Computed values

[PBE] InCuO (C2/m) (remark: without LO-TO splitting): highest Γ-point phonon frequency = 634 cm^-1
[r2SCAN+rVV10] BaVO₂S (Pmm2), moments aligned ferromagnetically: electronic density of states near the Fermi level (within about 0.4 eV) = 0.275 states/eV per atom, electron spin polarization in an energy window around E_F = 93.86 %, maximum spin magnetic moment on a single atom = 0.999 Bohr magnetons
[LDA] Si4C3Ge (Amm2): electronic density of states near the Fermi level (within about 0.2 eV) = 0.103 states/eV per atom
[r²SCAN] Pb₅C₃Ge₂ (P3m1), under 3 GPa pressure: V/N = 22.3 Å^3/atom
[PBE] Ca2ZrTiO6 (P4/mmm) (remark: without LO-TO splitting): highest Γ-point phonon frequency = 792 cm^-1
[PBEsol] alpha-cristobalite silicon dioxide, +1.12% shear deformation between [110] and [001]: m_h* (harmonic average over directions) = 1.797 m₀, energy difference ΔE with respect to the unstrained lattice = 0.422 meV atom⁻¹, shear component of the stress tensor = 0.796 GPa
[PBE] Ni₆BSi₂ (P6̄2m), ε_biax = -0.8% in the (101̄0) plane: V/N = 10.3 Å^3/atom; vs lab value: unstrained Ni6BSi2 (P-62m): volume 10.38 Å³/atom (diffraction)
[PET-OMat-S (machine-learned potential)] Ba₈Sb₄OH₂ (I4/mmm): V/N = 35.2 Å^3/atom
[rSCAN] ordered Zn₀.₅Hg₀.₅Te (P4̄m2): calculated lowest direct band-gap energy E_dir = 0.531 eV
[MACE-MPA-0 (machine-learned potential)] Ba2SrHf3O9 (Pmm2) (remark: without LO-TO splitting): highest Γ-point phonon frequency = 785 cm^-1
[PBE+U] CdCrBO₄ (Ccc2): V/N = 13.6 Å^3/atom
[MACE-MPA-0 (machine-learned potential)] ordered Mg₀.₃₇₅Zn₀.₆₂₅O (Cm): total-energy difference E − E(ordered C2) = 2.070 meV atom⁻¹
[PBEsol] Ba₂SrSi₆N₂O₁₂ (P3), under 12 GPa pressure: m_h* (harmonic average over directions) = 2.000 m₀
[HSEsol] SnMgO₂, isolated sheet, uniaxial strain of -1.5% parallel to the shortest primitive vector (remark: doubtful): conduction band minimum below the vacuum level = 1.07 eV
[PBE] gold: V/N = 17.9 Å^3/atom; vs lab value: volume 16.88 Å³/atom (293 K, diffraction)
[vdW-DF-cx] Zr₂Ti₂NbN₅ (Immm): electronic density of states near the Fermi level (within about 0.2 eV) = 0.406 states/eV per atom
[PBEsol] TaWCo₆ (P6̄m2), +1.2% [112̄0] uniaxial strain: electronic density of states near the Fermi level (within about 0.2 eV) = 0.958 states/eV per atom, energy difference ΔE with respect to the unstrained lattice = 1.889 meV atom⁻¹, uniaxial stress σ (positive in tension) = 4.521 GPa
[PBE+U] MnTi₂As₂O₁₀ (P2₁/c): maximum spin magnetic moment on a single atom = 4.610 Bohr magnetons
[LDA] CrMn₅GaGe (Amm2) (remark: doubtful): total magnetic moment per atom = 0.65 μB per atom
[PBE] Au2Ni3Sn2 (C2/m), +0.75% uniaxial strain along [001]: electronic density of states near the Fermi level (within about 0.2 eV) = 0.666 states/eV per atom, energy difference ΔE with respect to the unstrained lattice = 0.165 meV atom⁻¹, uniaxial stress σ (positive in tension) = 0.484 GPa
[LDA] YSc₂N₃ (Cmcm) (remark: doubtful: it includes the strain energy of another functional's geometry): E_f = -2.04 eV/atom
[PBE] Pt₃Pd₂Ni₃Si₄ (Pm), +1.5% [001] uniaxial strain: longest Si–X distance (X = first-shell neighbor) = 2.788 Å, average strain perpendicular to the loading direction = -0.543 %
[PBE+D3(BJ)] ZrPtS₄ (C2/m), ε_biax = +0.75% in the (100) plane: V/N = 20.3 Å^3/atom
[LDA] Zn5S4Te (I-4m2), -1.5% biaxial strain in the (001) plane: V/N = 20.0 Å^3/atom